Co1 Pt1 (P6₃/mmc, no. 194), magnetic ordering: ferromagnetic; TPSS; net magnetic moment μ 1.10 μB per atom [experiment: Co1 Pt1 (P4/mmm): saturation moment per atom 1.2 μB (magnetization)]
Al3 As1 N1 P1 (P3m1, no. 156), +1.2% strain applied along the [0001] axis; PET-OMat-S+D3(BJ) (machine-learned potential); E_strained − E_unstrained 1.397 meV/atom; stress along the uniaxial loading direction (positive for tension) 2.127 GPa
Co2Si-type dinickel germanide, (001) biaxial strain, ε = -2.25%; PET-MAD-S 1.6 (machine-learned potential); volume per atom 11.3 A^3/atom
Cu2 O3 Sr1 (Cmmm, no. 65), P = 4.5 GPa; GGA-PBEsol; wavenumber of the lowest-lying optical phonon at the Brillouin zone centre (negative if imaginary) 121.4 cm-1
Ga3AlP2Sb2 (Amm2), on the lattice of Ga3AlP2As2; GGA-PBE; theoretical E_g 0.37 eV
Ir2Au2Ga3Al3 (Pm); GGA-PBE; theoretical E_g 0.00 eV
PdBr2 (C2/c), +3.6% shear strain between [001] and [010]; PBE+D3(BJ); electron effective mass m* 0.59 m_e
HZO (C2/m, no. 12); HSEsol; theoretical E_g 5.72 eV
La4 Mg1 O1 S6 (P6₃mc, no. 186), +3% strain applied along the [0001] axis; GGA-PBE; volume per atom 22.9 A^3/atom
Mn2 O6 Ti1 Zr1 (R3, no. 146); GGA-PBEsol (remark: doubtful); electron effective mass m* 1.95 m_e
As1 Bi2 Sb3 Se4 Te5, ultrathin sheet, uniaxial strain ε_xx = +2.4%, x ∥ shortest lattice vector; HSE06@PBE; theoretical E_g 0.85 eV
BaAg2S2 (P-3m1), +3% biaxial strain in the (10-10) plane, other dimensions held; GGA-PBEsol; E_strained − E_unstrained 17.24 meV/atom; half-trace of the in-plane stress tensor (compression negative) 3.729 GPa